DFT results

## Au2SnS3 in Cc
PET-OMat-S (machine-learned potential) results
remark: without LO-TO splitting
highest zone-center phonon: 342 cm⁻¹

## HfSSe in P3m1, #156
PBE+D3(BJ) results
volume: 22.9 Å³ per atom

## AgAlSSe in R3m, #160, (0001) plane strained biaxially by +3%
revPBE+D3(BJ) results
energy relative to the unstrained cell: 7.982 meV/atom
mean in-plane stress, positive in tension: 1.998 GPa

## Hf$_2$WN$_3$ in Immm, #71, external pressure of 12 GPa
LDA results
density of states within about 0.2 eV of the Fermi level: 0.327 states/eV per atom

## K$_2$TaNbS$_6$ in P4/mmm, #123
PBE results
remark: doubtful: it includes the strain energy of another functional's geometry
formation energy: -0.97 eV per atom

## LaLuO$_3$ (lanthanum lutetium oxide) in P3m1, #156
HSE06 results
calculated smallest direct gap: 5.936 eV
lab value: LaLuO3 (Pnma): optical gap 5.6 eV (at an unstated temperature, on a single crystal)

## EuAl$_4$ in I4/mmm, #139
PBE results
remark: doubtful
density of states within about 0.2 eV of the Fermi level: 0.387 states/eV per atom
spin polarisation near the Fermi level: 29.44 %

## CrPCl, sheet
r2SCAN results
remark: doubtful
ionization energy: 6.69 eV

## Al$_3$As$_2$Sb in I$\bar{4}$m2, #119
PET-MAD-S 1.6 (machine-learned potential) results
shear modulus (Hill average): 35.16 GPa
Young's modulus (Hill average): 88.56 GPa
elastic constant C11: 112.8 GPa
elastic constant C12: 24.67 GPa
elastic constant C13: 45.83 GPa
elastic constant C33: 93.23 GPa

## Cu$_3$AuCl$_4$ in I4/mmm, #139
PBE+D3(BJ) results
remark: doubtful: it includes the strain energy of another functional's geometry
formation energy: -0.13 eV per atom

## WCr$_3$O$_{12}$ in Pm, #6
HSEsol results
calculated band gap: 2.29 eV

## Sc$_2$CaZrO$_6$ in R3, #146
HSE06 results
calculated band gap: 6.08 eV

## NiPdGe2 in Pmn21, -4.5% biaxial strain in the (001) plane
r2SCAN results
longest distance from Ni to its first shell of neighbours: 3.020 Å
strain normal to the (001) plane: 6.064 %

## ideal beta-cristobalite germanium dioxide, (110)-plane biaxial strain: +2%, cell clamped out of plane
PET-OMat-S (machine-learned potential) results
energy relative to the unstrained cell: 12.49 meV/atom
mean in-plane stress, positive in tension: 4.519 GPa

## La2Y2Lu2O9 in P3m1, +1.2% uniaxial strain along [0001]
PBE results
energy relative to the unstrained cell: 0.725 meV/atom
uniaxial stress, positive in tension: 1.338 GPa

## marcasite-type iron diphosphide
PBEsol results
calculated band gap: 0.38 eV
lab value: band gap 0.37 eV

## BaSrTi₂O₆ in No. 123, lattice parameters set to BaSrHf₂O₆ values
LDA+U results
electron effective mass: 0.67 electron masses

## In$_2$PAs in P$\bar{4}$m2, #115
PBEsol results
lattice constant a: 4.233 Å
lattice constant c: 11.94 Å
density: 5.210 g/cm³
mean distance to the nearest neighbour: 2.582 Å

## WMo$_2$ in C2/m, #12
WC results
density of states within about 0.2 eV of the Fermi level: 0.543 states/eV per atom

## NiRu$_3$Si$_8$ in Pm$\bar{3}$m, #221, in the Co$_3$NiSi$_8$ lattice
PBE results
calculated band gap: 0.00 eV

## RbAu in Pm-3m, -4.5% biaxial strain in the (001) plane
revPBE results
volume: 34.6 Å³ per atom
lab value: unstrained RbAu (Pm-3m): volume 34.64 Å³/atom (diffraction)

## moissanite-6H (silicon carbide), (11$\bar{2}$0)-plane biaxial strain: +2.4%, cell clamped out of plane
r2SCAN+D4 results
electron effective mass: 0.49 electron masses
lab value: unstrained SiC (6H, P63mc): electron mass 0.61 m_e

## MgSiO$_3$ (magnesium metasilicate) in Cm, #8, external pressure of 2.5 GPa
PET-OMat-S (machine-learned potential) results
volume: 10.2 Å³ per atom
lab value: MgSiO3 (Pbca) at ambient pressure: volume 10.40 Å³/atom (diffraction)

## PbZnSe2 in R3m
PET-OMat-S (machine-learned potential) results
lowest optical phonon at the zone centre (negative if imaginary): 25.14 cm⁻¹